Formula; Space group; Functional; Remark; Formation enthalpy [eV/atom]; experimental value
orthorhombic B2C2Ca; Pnnm; HSE06 hybrid DFT; -; -0.3; -
tetragonal Al2Cu3Mo3; P-4m2; HSE06 hybrid DFT; -; 0.1; -
tetragonal GaZr2; I4/mcm; HSE06 hybrid DFT; -; -0.5; formation enthalpy = -160 kJ/mol (give or take 0.022, by direct synthesis calorimetry)
monoclinic Al2GeN4Zn; Pm; HSE06 hybrid DFT; -; -0.8; -
monoclinic MgNi2O3; C2/m; WC; doubtful: it includes the strain energy of another functional's geometry; -1.5; -
AgCuGa2Te2S2; C2; N12; -; -0.3; -
Zr3Ir2PdAl3; P-62m; DFT-LDA; -; -0.9; -
cubic GaIr2Sc; Fm-3m; PET-OMat-S (machine-learned potential); -; -0.8; -
rhombohedral strontium titanate; R-3; GGA-PBEsol; -; -3.1; SrTiO3 (Pm-3m): formation enthalpy = -398.9 kcal/mol, or -3.46 eV/atom
trigonal In2NiPd3; P-3m1; r2SCAN meta-GGA; -; -0.4; -
orthorhombic CdMgO4Zn2; Amm2; GGA-PBEsol; -; -1.6; -
HfZr2Se6; P-31m; r²SCAN+D3(BJ); -; -1.6; -